Computed values

Calculations on F_O (next to 2 Ir and 1 Ru) in RuIrO4 (space group Cmmm, No. 65) (1 in every 16 substituted) with r2SCAN+D3(BJ)-ATM yield a substitutional energy of -0.1 eV.

With r2SCANh, we obtain for Cd_Be in wurtzite BeO (1 in every 18 substituted) a calculated widest gap in the density of states around EF of 6.989 eV and a calculated energy separation between the highest filled and lowest empty states of 6.989 eV. As measured, undoped BeO (wurtzite, P63mc) has a band gap of 10.6 eV.

With HSE06, we obtain for RhNi4Al5 (space group P4/mmm, No. 123) a calculated VBM–CBM gap of 0.0 eV.

With r²SCAN, we obtain for the (101) surface of BaMg3La2 (space group P4/mmm) (11.4 Å film) a surface energy of 0.8 J m-2.

With PBEsol, we obtain for the (100) face of Ni5O8 (space group C2/m, No. 12) (thickness t = 13.5 Å) (remark: not the ground state) a vacuum work function of 5.5 eV.

Calculations on Li_Cu in Pt4Cu2Al9 (space group P-1, No. 2) (1 in every 4 substituted) with PET-OMat-S (machine-learned potential) yield a substitutional energy of 0.4 eV.

With PBEsol+SOC, we obtain for the (110) face of zinc-blende AlAs (thickness t = 6.0 Å) (remark: doubtful: it includes the strain energy of another functional's geometry) a surface energy of 0.9 J m-2.

Calculations on Mn2CoFe3 (space group P-3m1, No. 164) with PBEsol yield a mean atomic volume of 11 Å³/atom.